## Ba2 H6 Hg1 (No. 139)
r2SCAN results
m_e*: 0.49 m₀

## La2 Ni1 O6 Ti1 (No. 123)
RPBE results
remark: doubtful
maximum site-projected spin moment: 0.461 μ_B
measured: La2 Ni1 O6 Ti1 (P21/c): ordered moment 2.05 μB (for Ni, 1.5 K, neutron powder diffraction)

## Bi1 C2 Ga1 Ti4 (No. 187), uniaxially strained by +0.75% along [0001]
PBE results
a-axis lattice constant: 3.184 Å
c-axis lattice parameter: 13.71 Å
D_calc: 6.816 g/cm³
avg. NN distance r_NN: 2.347 Å
smallest first-neighbour distance of gallium: 2.872 Å
largest Ga–ligand distance in the first coordination shell: 3.184 Å

## Ga1 In1 N2 (No. 156), (0001) in-plane biaxial strain of +3%
MACE-MPA-0 (machine-learned potential) results
V/N: 14.5 A^3/atom

## Al2 Ba1 O6 Sn1 (No. 123)
RPBE results
remark: doubtful
D(E) averaged from about 0.2 eV below to about 0.2 eV above E_F: 0.145 states/eV per atom

## Bi2 O6 Ru1 Ti1 (No. 123)
r2SCAN results
magnetic moment: 0.05 μB/atom

## Hf1 O8 Zr3 (No. 38)
PET-MAD-S 1.6 (machine-learned potential) results
V/N: 11.3 A^3/atom

## Fe6 Ga1 Sn1 (No. 123)
SevenNet-0 (machine-learned potential) results
V/N: 13.0 A^3/atom

## Mg1 O2 Zn1 (No. 115), (110) plane strained biaxially by -2.4%, remaining dimensions unchanged
WC results
reciprocal of the direction-averaged inverse hole effective mass: 0.818 m₀

## Nb1 Si6 Ta2 (No. 21), (001) in-plane biaxial strain of -1.5%
PBE results
largest Nb–ligand distance in the first coordination shell: 2.793 Å
perpendicular strain ε_⊥ along the (001) normal: 0.541 %

## Hg3 Mn4 Pd1 (No. 229)
MACE-MPA-0 (machine-learned potential) results
formation energy per atom: 0.18 eV/atom

## Mo1 S4 W1, two-dimensional crystal
SCAN results
E_vac − E_VBM: 6.06 eV